Computed values

* monoclinic AgSbPCl (Pm, no. 6), external pressure of 1.5 GPa: PET-OMat-S (machine-learned potential) volume 22.1 Å³/atom
* trigonal Pd3Co5SiGe3 (P3m1, no. 156): MACE-MPA-0 (machine-learned potential) formation energy -0.24 eV/atom
* Ti3MoSi3Ge (Pmm2): r²SCAN+rVV10 volume 14.7 Å³/atom
* monoclinic GeSi2N4 (Pm, no. 6): RPBE mean electron effective mass 0.42 m_e
* tetragonal AgTiHf (I4mm, no. 107), (100)-plane biaxial strain: +1%: r²SCAN density of states within about 0.2 eV of the Fermi level 0.430 states/eV per atom, mean Fermi velocity 4.432 10⁵ m/s
* Ta2Nb3VN6 (P3m1): PBEsol volume 10.3 Å³/atom
* trigonal Sn2PdAu (P-31m, no. 162): PET-OMat-S (machine-learned potential) volume 22.1 Å³/atom
* InAlN2 (P3m1), +1.6% biaxial strain in the (0001) plane: PBEsol lowest optical phonon at the zone centre (negative if imaginary) 147.3 cm⁻¹
* cubic perovskite TiBaO3, (001)-plane biaxial strain: +3%: rigid-ion Morse (force field) volume 13.2 Å³/atom; vs lab value: unstrained TiBaO3 (Pm-3m): volume 13.61 Å³/atom (diffraction)
* tetragonal ZrHfGeSiO8 (I-4, no. 82): PBE formation energy -2.83 eV/atom
* orthorhombic Ti3ZrSi2Ge2 (Pmm2, no. 25): PBE density of states within about 0.2 eV of the Fermi level 0.477 states/eV per atom
* SnS2, two-dimensional crystal: r²SCAN ionization energy 7.15 eV
* rhombohedral LaGaO3 (R-3c, no. 167): PET-MAD-S 1.6+D3(BJ) (machine-learned potential) volume 11.6 Å³/atom; vs lab value: volume 11.91 Å³/atom (diffraction)
* monoclinic Ti3HfO8 (C2/m, no. 12): GFN1-xTB (tight binding) volume 9.7 Å³/atom
* Ta2Nb3N5 (P-6m2), -1.5% biaxial strain in the (0001) plane: PBE volume 10.7 Å³/atom
* monoclinic Fe3MnZn2O8 (C2/m, no. 12): PBE+U volume 11.1 Å³/atom
* tetragonal AlZrC2 (P4/mmm, no. 123): PBEsol elastic Debye temperature 672.1 K
* RbInZr2O6 (I-42m), at 4 GPa: PBE lowest optical phonon at the zone centre (negative if imaginary) -145.8 cm⁻¹
* rhombohedral Co6FeMnSi8 (R3, no. 146): PBEsol formation energy -0.68 eV/atom
* Li6PAs (P-6m2), +3% biaxial strain in the (10-10) plane: optB86b-vdW mean electron effective mass 0.30 m_e
* CdI2-type PtSe2: MACE-MPA-0 (machine-learned potential) (remark: doubtful: it includes the strain energy of another functional's geometry) formation energy -0.35 eV/atom
* rhombohedral Ti2CSi (R-3m, no. 166), +1.6% equibiaxial strain in (0001), other strain components zero: PBE calculated band gap 0.00 eV
* WMoS4, sheet: PBEsol electron affinity 4.04 eV
* Co3Au5 (P4mm): PET-OMat-S (machine-learned potential) bulk modulus 142 GPa